DFT results

Compound & Symmetry & System & Theory & Remark & Result & expt. \\
\hline
RbGaSe2 & I4/mcm & - & HSE06 hybrid DFT & - & calculated minimum vertical gap between the valence and conduction bands 3.24 eV; calculated band gap including spin-orbit coupling 3.02 eV; volumetric mass density 4.49 g/cc; energy relative to competing phases 53 meV atom⁻¹ & - \\
ordered LuScGa$_{0.25}$Al$_{1.75}$O$_6$(1$\bar{1}$0) & P$\bar{1}$ & against: InP & band alignment (HSE06, as a correction to r²SCAN) & - & E$_{CBM}$ − E$_{CBM}$(InP) at the HSE06 level 2.86 eV; E$_v$(InP) − E$_v$ at the HSE06 level 2.57 eV; HSE06 barrier min(Φ$_e$, Φ$_h$) for injection from InP at the most stable surface 2.57 eV & - \\
lead hafnate (PbHfO$_3$) & P2$_1$/c & - & r2SCAN meta-GGA & - & shear modulus μ 35 GPa; elastic modulus 85 GPa & - \\
Ni$_{15}$ScLa$_{47}$B & Cm & non-spin-polarized & r2SCAN meta-GGA & - & calculated band gap 0.00 eV & - \\
B20 cobalt monogermanide(110) & P2$_1$3 & - & r2SCAN meta-GGA & - & E$_{surf}$ 1.18 J m⁻² & - \\
TcC in the tungsten carbide structure & - & - & r2SCAN meta-GGA & - & formation energy from the elements 0.06 eV per atom & - \\
In3GaTe4 & P63/mmc & - & r²SCAN+rVV10 & - & magnetic moment per atom 0.00 μB per atom & - \\
In$_2$Ca$_3$P$_4$ & Pnnm & - & r2SCAN meta-GGA & - & volumetric mass density 3.65 g/cc; energy relative to competing phases -11 meV atom⁻¹; cohesive energy 3.76 eV per atom & - \\
NbAsS$_2$ & P$\bar{3}$m1 & - & r2SCAN meta-GGA & - & formation energy from the elements -0.90 eV per atom & - \\
iron(III) niobate (FeNbO$_4$) & I4$_1$md & - & HSE06 hybrid DFT & - & calculated band gap 3.38 eV & FeNbO4 (alloy, Pbcn): band gap = 2.08 eV (photoelectrochemical spectral response) \\
Al$_7$CuZr$_4$(10$\bar{1}$0) & P$\bar{3}$m1 & - & r2SCAN meta-GGA & - & workfunction 3.82 eV & - \\
CrNbN & P4/nmm & - & DFT (PBEsol) & - & magnetic moment per atom 0.00 μB per atom & - \\
Ba2In2O5 & I4122 & (001) surface & r2SCAN meta-GGA & - & E$_{surf}$ 0.79 J m⁻² & - \\
tetragonal Li2MnSnO4 & P4_1 & - & r²SCAN+U & - & magnetic moment per atom 0.00 μB per atom & - \\
AuPd$_2$Se$_6$ & R$\bar{3}$ & - & r²SCAN+rVV10 & - & formation energy from the elements -0.20 eV per atom & - \\
Mn$_5$KGe$_3$ & P4/mmm & - & r2SCAN meta-GGA & - & volume 18.4 A^3/atom & - \\
Cr$_3$In$_2$O$_{12}$ & P2$_1$/c & - & r2SCAN meta-GGA & - & volume 15.8 A^3/atom & - \\
TaNb4Bi & Pmmn & - & r2SCAN meta-GGA & - & magnetic moment per atom 0.00 μB per atom & - \\
InTiPd$_2$ & Fm$\bar{3}$m & - & r2SCAN meta-GGA & - & shear modulus μ 29.7 GPa; elastic modulus 83.8 GPa & - \\
SnPdSc & P$\bar{6}$2c & - & r2SCAN meta-GGA & - & shear modulus μ 55 GPa; elastic modulus 142 GPa & - \\
ZnInGa2As3Te & Cmc21 & (110) surface, against: TiO2 & HSE06, as a correction to r²SCAN+rVV10 & - & IP (HSE06) 5.13 eV; HSE06 electron affinity 3.96 eV & - \\
LiCsO & Cmce & - & r²SCAN+rVV10 & - & formation energy from the elements -1.57 eV per atom & - \\
Mn$_2$LiAs & P$\bar{4}$m2 & - & r2SCAN meta-GGA & the magnetic order is undecided & maximum local moment m$_{max}$ 3.88 μB; saturation magnetisation μ_0M_s 0.73 T; magnitude of the spin polarization at the Fermi level 13 % & - \\
ordered PbZr$_{0.4}$Ti$_{0.6}$O$_3$ & Pmm2 & - & the study of doping limits (r²SCAN, against HSE06's band edges) & - & n-type doping limit below the conduction band minimum 1.07 eV; p-type doping limit above the VBM 0.80 eV & - \\
Ba2WP3 & C2/m & - & r2SCAN meta-GGA & - & volumetric mass density 5.68 g/cc; energy relative to competing phases 60 meV atom⁻¹; cohesive energy 4.63 eV per atom & - \\
Sr$_3$GeI$_2$ & C2/m & - & r²SCAN+rVV10 & - & volume 37.9 A^3/atom & - \\
rock-salt LaSb & Fm-3m & - & r²SCAN+rVV10 & - & volumetric mass density 6.21 g/cc; cohesive energy 5.03 eV per atom; N(E$_F$) 0.072 per eV per atom & cohesive energy = 913 kJ/mol (heats of formation) \\
Ir$_2$Se$_3$O$_9$ & P6$_3$/m & - & r2SCAN meta-GGA & - & bulk modulus K 65 GPa & - \\
ordered Cs$_2$Ba$_{0.5}$Ca$_{0.5}$H$_4$ & Cmmm & - & an estimate of Ce³⁺'s light (r²SCAN+U ΔSCF and a learned potential's force constants, scaled to measurement) & - & predicted energy of the 5d–4f luminescence of Ce³⁺ 1.82 eV & - \\
Al$_2$Os$_2$FeTi & Cmmm & - & r2SCAN meta-GGA & - & magnetic moment per atom 0.00 μB per atom & - \\
Ta$_3$Lu$_2$Ba$_6$TlO$_{18}$ & I4/m & - & r2SCAN meta-GGA & - & volumetric mass density 8.23 g/cc; cohesive energy 6.45 eV per atom & - \\
FeMn$_4$Sb$_4$ & C2/m & - & r2SCAN meta-GGA & - & shear modulus μ 28 GPa; elastic modulus 69 GPa & - \\